First-principles data

With PW91, we obtain for the potassium copper oxide KCuO [F-43m, no. 216] (remark: without LO-TO splitting) an ω_max(Γ) of 273 cm-1.
With PBE, we obtain for the indium lutetium oxide InLuO3 [P3m1, no. 156] (remark: without LO-TO splitting) an ω_max(Γ) of 509 cm-1.
Calculations on Ge5Si [P2/m] with SevenNet-l3i5 (machine-learned potential) (remark: without LO-TO splitting) yield an ω_max(Γ) of 336 cm-1.
With PET-OMat-S (machine-learned potential), we obtain for PtCo3SnS2 [R-3m] (remark: without LO-TO splitting) an ω_max(Γ) of 414 cm-1.
Calculations on ordered MoS1.5Se0.5 [P3m1, no. 156] (shear strain of +2.4% between the [11-20] and [0001] directions) with PBE+D3(BJ) (remark: without LO-TO splitting) yield an ω_max(Γ) of 462 cm-1.
Calculations on TiLi8GeO8 [Amm2, no. 38] with rigid-ion Morse (force field) (remark: without LO-TO splitting) yield an ω_max(Γ) of 863 cm-1.
Calculations on anti-K2NiF4-type Ca4Sb2O (at the lattice parameters of Ca4Bi2O) with PET-OMAD-S (machine-learned potential) (remark: without LO-TO splitting) yield an ω_max(Γ) of 318 cm-1.
Calculations on WSeTe [P-6m2, no. 187] ((0001)-plane biaxial strain: +1.5%) with LDA (remark: without LO-TO splitting) yield an ω_max(Γ) of 292 cm-1.
Calculations on olivine FeLiAsO4 [Pnma, no. 62] with MACE-MPA-0 (machine-learned potential) (remark: without LO-TO splitting) yield an ω_max(Γ) of 802 cm-1.
With r²SCAN, we obtain for Ge2Si [Fm-3m, no. 225] (remark: without LO-TO splitting) an ω_max(Γ) of 227 cm-1.
Calculations on rock-salt HfN [Fm-3m, no. 225] (at a pressure of 5 GPa) with MACE-MPA-0 (machine-learned potential) (remark: without LO-TO splitting) yield an ω_max(Γ) of 412 cm-1.
With PBEsol, we obtain for ordered Hg0.5Zn0.5S [P3m1, no. 156] ((10-10)-plane biaxial strain: -0.5%) (remark: without LO-TO splitting) an ω_max(Γ) of 328 cm-1.
With MACE-MPA-0 (machine-learned potential), we obtain for the strontium titanium niobium oxide Sr2TiNbO6 [P4/mmm, no. 123] (remark: without LO-TO splitting) an ω_max(Γ) of 562 cm-1.
With LDA, we obtain for rock-salt InSb [Fm-3m, no. 225] ((001)-plane biaxial strain: +1%) (remark: without LO-TO splitting) an ω_max(Γ) of 118 cm-1. Measurements on unstrained InSb (zincblende, F-43m) find a highest zone-centre phonon of 179.6 cm⁻¹ (300 K, polarized micro-Raman).
With GFN1-xTB (tight binding), we obtain for ordered Sn0.25Si0.75 [P3m1, no. 156] (remark: without LO-TO splitting) an ω_max(Γ) of 449 cm-1.
Calculations on ordered AlSe0.625S0.375 [P3m1, no. 156] (at the lattice parameters of Ga8Se5S3) with PBE+D3(BJ) (remark: without LO-TO splitting) yield an ω_max(Γ) of 472 cm-1.
With SevenNet-l3i5 (machine-learned potential), we obtain for the copper bismuth fluoride CuBiF4 [Cmmm, no. 65] (remark: doubtful: it relaxed to a cell whose proportions differ from the given one's by over 8%; without LO-TO splitting) an ω_max(Γ) of 376 cm-1.
With PBE, we obtain for Ba2ZrSnO6 [Fm-3m] (on the lattice of Ba2TiSnO6) (remark: without LO-TO splitting) an ω_max(Γ) of 820 cm-1.
Calculations on CuAu-ordered GaAs0.5Sb0.5 [P-4m2, no. 115] ((001)-plane biaxial strain: +1%) with PBEsol (remark: without LO-TO splitting) yield an ω_max(Γ) of 239 cm-1.
Calculations on LiAg2Ga [Fm-3m] with PBEsol (remark: without LO-TO splitting) yield an ω_max(Γ) of 351 cm-1.
Calculations on cubic AlLaO3 [Pm-3m, no. 221] (-1.5% [111] uniaxial strain) with PBEsol (remark: without LO-TO splitting) yield an ω_max(Γ) of 696 cm-1.
Calculations on zinc-blende Si0.5Ge0.5 [F-43m, no. 216] (at a pressure of 4 GPa) with PBEsol+D3(BJ) (remark: without LO-TO splitting) yield an ω_max(Γ) of 434 cm-1. Experiment gives Si0.5Ge0.5 (diamond-type random alloy, Fd-3m) a highest zone-centre phonon of 490 cm⁻¹ (film, 300 K, Raman scattering).
Calculations on the indium carbide InC [P63/mmc, no. 194] with CHGNet 0.3.0 (machine-learned potential) (remark: without LO-TO splitting) yield an ω_max(Γ) of 439 cm-1.
Calculations on the Mg-Ti compound MgTi [R-3m, no. 166] (at the lattice parameters of MgHf) with r²SCAN (remark: without LO-TO splitting) yield an ω_max(Γ) of 216 cm-1.
Calculations on HgZnSe2 [P3m1] with PBE (remark: without LO-TO splitting) yield an ω_max(Γ) of 196 cm-1.
With PBE+D3(BJ), we obtain for ZnTe [F-43m] (remark: without LO-TO splitting) an ω_max(Γ) of 184 cm-1. Experimentally, it has a highest zone-centre phonon of 176.8 cm⁻¹ (inelastic neutron scattering at room temperature).
Calculations on SbSe3 [P4/mmm, no. 123] (shear strain of +5.4% between the [001] and [100] directions) with PET-OMat-S (machine-learned potential) (remark: without LO-TO splitting) yield an ω_max(Γ) of 110 cm-1.
Calculations on the titanium nitride TiN [Fm-3m, no. 225] (at the lattice parameters of HfN) with PBE (remark: without LO-TO splitting) yield an ω_max(Γ) of 283 cm-1.
Calculations on the Mn-Ir-Al compound MnIrAl2 [P4/mmm, no. 123] with SevenNet-0 (machine-learned potential) (remark: without LO-TO splitting) yield an ω_max(Γ) of 307 cm-1.
With PBEsol, we obtain for Al3PAs2 [Imm2, no. 44] (under uniaxial strain of -1.5% in the [010] direction, other dimensions fixed) (remark: without LO-TO splitting) an ω_max(Γ) of 428 cm-1.
Calculations on MoPb2 [P6222] with PET-OMat-S (machine-learned potential) (remark: without LO-TO splitting) yield an ω_max(Γ) of 146 cm-1.
With PET-OMat-S (machine-learned potential), we obtain for ordered Ta0.5Nb0.5P [Imm2, no. 44] (+1% (010) biaxial strain, out-of-plane dimension fixed) (remark: without LO-TO splitting) an ω_max(Γ) of 374 cm-1.